Computed values

## Cu₂Ni₂N (space group P4/mmm, No. 123), +1.6% strain along [110], no Poisson relaxation
PBEsol results
magnetization M: 0.1 μB/atom

## B2 MnNi (space group Pm3̄m, No. 221)
SCAN results
magnetization M: 0.0 μB/atom

## Ni₅Pt (space group P2/m, No. 10)
TPSS results
magnetization M: 0.6 μB/atom

## neodymium monosulfide (space group Fm3̄m, No. 225)
HSE06 results
magnetization M: 1.6 μB/atom

## VTi₂HfO₈ (space group Pm, No. 6), ε_[100] = +2.4%, uniaxial
HSEsol results
magnetization M: 0.1 μB/atom

## CoFe₇ (space group Im3̄m, No. 229)
PBE results
magnetization M: 2.3 μB/atom

## MoVSe₃S (space group P3m1, No. 156), at 3 gigapascals
LDA results
magnetization M: 0.0 μB/atom

## Cr₄InAuS₈ (space group F4̄3m, No. 216)
HSEsol results
magnetization M: 0.9 μB/atom

## fluorite PrO₂, at 8 gigapascals
HSE03 results
magnetization M: 0.3 μB/atom

## Bi2RuFeO6 (space group R3), -1.2% biaxial strain in the (0001) plane
WC results
magnetization M: 0.4 μB/atom

## FeCo (space group Pm3̄m, No. 221), ε_[111] = -1%, uniaxial
WC results
magnetization M: 2.2 μB/atom
experimental value: unstrained FeCo (ordered CsCl type, Pm-3m): saturation moment per atom = 2.5 μB (298 K, atomically ordered, approximate value)

## Fe2Pt3Pd3 (space group P4mm)
PBEsol results
magnetization M: 1.1 μB/atom

## L12 FePd3 (space group Pm-3m)
r2SCAN results
magnetization M: 1.1 μB/atom
experimental value: saturation moment per atom = 1.147 μB (experimental moment per unit cell)

## MnTiSr₂O₆ (space group P4/mmm, No. 123), (001)-plane biaxial strain: +0.8%
SCAN results
remark: not the ground state
magnetization M: 0.3 μB/atom

## vanadyl molybdate, freestanding sheet, uniaxial strain of -2% in the sheet plane, transverse to the shortest primitive vector
r2SCAN results
remark: doubtful
magnetization M: 0.1 μB/atom

## VInO₃ (space group R3c, No. 161), ε_[0001] = -2.4%, uniaxial
LAK results
magnetization M: 0.4 μB/atom